{"compound": "β-acetonitrile (methyl cyanide)", "system": "at 1 GPa", "method": "r²SCAN+D3(BJ)", "volume [Å³/atom]": 9, "experiment": "C2H3N (Cmc21) at ambient pressure: volume 10.74 Å³/atom (206 K, diffraction)"}
{"compound": "V", "space_group": "Im-3m", "system": "-1% biaxial strain in the (111) plane", "method": "DFT-LDA", "volume [Å³/atom]": 13, "experiment": "unstrained V (Im-3m): volume 13.82 Å³/atom (diffraction)"}
{"compound": "DyPtSb", "space_group": "I-4m2", "method": "rMS-RPBEl", "density of states within about 0.4 eV of the Fermi level [states/eV per atom]": 1.343, "largest spin moment on one atom [μB]": 4.648}
{"compound": "CoFe", "space_group": "P-3m1", "method": "GGA-PBEsol", "energy of formation [eV/atom]": 0.0}